With r²SCAN+U+rVV10, we obtain for LaCuO2 (P21/m) a formation energy from the elements of -2.41 eV per atom.
Calculations on Pd8Al11 (P3m1) with DFT (r2SCAN) yield a formation energy from the elements of -0.71 eV per atom.
Calculations on SrIrO3 (Pnma) with DFT (r2SCAN) yield a formation energy from the elements of -1.79 eV per atom.
With DFT (r2SCAN), we obtain for Ni8PdPt3Ir4O32 (Pmm2) a formation energy from the elements of -0.83 eV per atom.
With DFT (r2SCAN), we obtain for Sr4Al2Sb2Se3 (R-3m) a formation energy from the elements of -1.56 eV per atom.
Calculations on La2Zn2SbAsO2 (P2/m) with HSEsol yield a formation energy from the elements of -1.91 eV per atom.
With DFT (r2SCAN), we obtain for Sc3HfB6 (Amm2) a formation energy from the elements of -0.80 eV per atom.
With DFT (r2SCAN), we obtain for La4Zn3O9 (Pnma) a formation energy from the elements of -2.86 eV per atom.
Calculations on LiAlZr6I12 (R-3) with r²SCAN+rVV10 yield a formation energy from the elements of -0.97 eV per atom.
With DFT (r2SCAN), we obtain for Ba3Si4Se (I4/mcm) a formation energy from the elements of -0.95 eV per atom.
With r²SCAN+rVV10, we obtain for EuSb11As12Te35I (Cm) a formation energy from the elements of -0.11 eV per atom.
Calculations on FePt2Hg (P4/mmm) with DFT (r2SCAN) yield a formation energy from the elements of -0.20 eV per atom.
In the lab, TbPO4 (I41/amd) shows a formation enthalpy of -1969 kJ/mol (powder, 298.15 K, oxide-melt solution calorimetry). Calculations on TbPO4 (P21/c) with r²SCAN+rVV10 yield a formation energy from the elements of -3.35 eV per atom.
With DFT (r2SCAN), we obtain for Ti5Ta2N8 (R-3m) a formation energy from the elements of -1.56 eV per atom.
In the lab, Cu(NO3)2 (orthorhombic) shows a formation enthalpy of -302.9 kJ/mol, or -0.3488 eV/atom. With r²SCAN+U+rVV10, we obtain for Cu(NO3)2 (P-1) a formation energy from the elements of -0.41 eV per atom.
Calculations on W4Re (I4/m) with DFT (r2SCAN) yield a formation energy from the elements of 0.02 eV per atom.
With HSEsol, we obtain for CsAuTe (Pmma) a formation energy from the elements of -0.76 eV per atom.
Calculations on BaNi4O8 (R-3m) with hybrid DFT (HSE06) yield a formation energy from the elements of -1.25 eV per atom.
With DFT (r2SCAN), we obtain for Al2SbO5F (Pnma) a formation energy from the elements of -2.67 eV per atom.
Calculations on LaY3Hf2Ta2N10 (Amm2) with DFT (r2SCAN) yield a formation energy from the elements of -1.72 eV per atom.
With HSEsol, we obtain for Mg15AlTe8Se8 (Cm) a formation energy from the elements of -1.13 eV per atom.
With r²SCAN+U+rVV10, we obtain for CaNi4O8 (R-3m) a formation energy from the elements of -1.24 eV per atom.
With DFT (r2SCAN), we obtain for CsBa3Ni8Ge2As6 (P4/mmm) a formation energy from the elements of -0.61 eV per atom.
Calculations on Ba7BiCu4Ir4O24 (Pc) with r²SCAN+U yield a formation energy from the elements of -1.78 eV per atom.